First-principles data

Q: What does HSE06 give for ordered GaP0.75Sb0.25 (space group Amm2)?
A: The computed smallest direct gap is 0.867 eV.

Q: What does WC give for BaAg2SnS4 (space group I222) (+1% biaxial strain in the (001) plane)?
A: The computed smallest direct gap is 1.036 eV.

Q: What does B3PW91 give for ordered Sn0.5Ge0.5S (space group Cm) (remark: doubtful: the step to a band edge, which was taken from another method's bands, may not hold here)?
A: The computed smallest direct gap is 0.167 eV.

Task: estimate the HSEsol result for YSc3GaN5 (space group R3m) (on the lattice of YSc3InN5).
Answer: computed smallest direct gap 2.322 eV

Q: What does PBE0@PBE give for LuAlS3 (space group C2/m)?
A: The computed smallest direct gap is 3.616 eV.

Q: What does LAK give for SrAl2ZrO6 (space group R32)?
A: The computed smallest direct gap is 4.037 eV.

Task: estimate the GW (G₀W₀@PBE) result for 1T-SnSSe (+1% biaxial strain in the (0001) plane).
Answer: computed smallest direct gap 1.516 eV

Task: estimate the r²SCAN result for a sheet of AlBAs2 (on the lattice of AlBP2).
Answer: computed smallest direct gap 1.854 eV

Task: estimate the r²SCAN result for a sheet of Sc2Pb2S5.
Answer: computed smallest direct gap 1.854 eV

Task: estimate the HSE06 result for ordered In0.25Ga0.75Se (space group P3m1).
Answer: computed smallest direct gap 1.351 eV

Q: What does GW (G₀W₀@PBE) give for SiSSe (space group P3m1)?
A: The computed smallest direct gap is 2.296 eV.

Q: What does LDA give for a two-dimensional crystal of BN (boron nitride) (+1% biaxial strain in its plane)?
A: The computed smallest direct gap is 4.526 eV.

Task: estimate the PBE0@PBE result for HfSSe (space group P3m1) (+1.5% uniaxial strain along [0001]).
Answer: computed smallest direct gap 3.197 eV

Task: estimate the MS2 result for Ta2O5 (tantala) (space group Cmmm) (+4.5% uniaxial strain along [001]).
Answer: computed smallest direct gap 2.407 eV
Experimentally, unstrained Ta2O5 (Amm2) has a band gap of 4.0 eV (powder, diffuse reflectance).

Task: estimate the HSE06 result for ZrPtS4 (space group P2/m).
Answer: computed smallest direct gap 1.692 eV

Task: estimate the GW (G₀W₀@PBE) result for villiaumite (sodium fluoride) (+0.75% biaxial strain in the (111) plane).
Answer: computed smallest direct gap 10.54 eV
In the lab, unstrained NaF (Fm-3m) shows a band gap of 11.5 eV (approximate).

Q: What does HSE06 give for GaB2As2P (space group Amm2)?
A: The computed smallest direct gap is 0.850 eV.

Task: estimate the AM05 result for defect chalcopyrite HgIn2Te4.
Answer: computed smallest direct gap 0.520 eV
When it is measured, the band gap is 0.86 eV (defect chalcopyrite (uncertain), 298 K).

Q: What does HSEsol give for a two-dimensional crystal of ScSbSeTe2?
A: The computed smallest direct gap is 1.537 eV.

Q: What does GFN1-xTB (tight binding) give for SnSi6C7 (space group I-4m2) (+2% biaxial strain in the (001) plane)?
A: The computed smallest direct gap is 1.948 eV.

Q: What does rSCAN give for Cu2InAlO4 (space group P-3m1)?
A: The computed smallest direct gap is 1.855 eV.

Q: What does r2SCAN+rVV10 give for otavite (CdCO3) (space group R-3c)?
A: The computed smallest direct gap is 4.091 eV.

Q: What does PBE+D3(BJ) give for In3GaSe3S (space group P3m1) (+1% biaxial strain in the (0001) plane)?
A: The computed smallest direct gap is 0.213 eV.

Q: What does HSE06 give for Y3LuO6 (space group R3) (+3.6% biaxial strain in the (0001) plane)?
A: The computed smallest direct gap is 5.308 eV.